Computed values

trigonal Mo₂W₂Se₇Te (space group P3m1), +1% biaxial strain in the (0001) plane by PBE+D3(BJ) => calculated band gap 0.59 eV
orthorhombic CuNaH₂O₂ (space group Pccm) by HSE => calculated band gap 1.79 eV
monoclinic W₃VCN₃ (space group Cm) by GGA-PBE => calculated band gap 0.00 eV
ZnSn2GeO4 (space group Cm) by r²SCAN => calculated band gap 1.29 eV
trigonal Zn₅MnO₆ (space group P3m1) by DFT-LDA => calculated band gap 0.00 eV
trigonal RuNb₃N₄ (space group P3m1), +1.5% biaxial strain in the (0001) plane, other dimensions held by GGA-PBE => calculated band gap 0.00 eV
zircon-type LuPO₄, at 15 GPa by PBE0@PBE => calculated band gap 9.46 eV; vs expt.: LuPO4 (I41/amd) at ambient pressure: optical gap 8.6 eV (host exciton creation energy)
orthorhombic Al₈Pt₃Ti (space group C222) by r²SCAN => calculated band gap 0.00 eV
In4Ga2As3Sb3 (space group Amm2) by r²SCAN => calculated band gap 0.00 eV
Ba2S3 (space group I41md) by HSE06@PBE => calculated band gap 2.55 eV
wurtzite Si₀.₅Ge₀.₅ (space group P6₃mc) by GGA-PBE => calculated band gap 0.38 eV; vs expt.: Si0.5Ge0.5 (alloy, amorphous): optical gap 1.43 eV (film, hydrogenated a-Si,Ge:H, about 50 at.% Ge, magnetron sputtered, Tauc plot)
tetragonal AlInYN₃ (space group P4mm) by HSE03 (remark: doubtful: the step to a band edge, which was taken from another method's bands, may not hold here) => calculated band gap 0.77 eV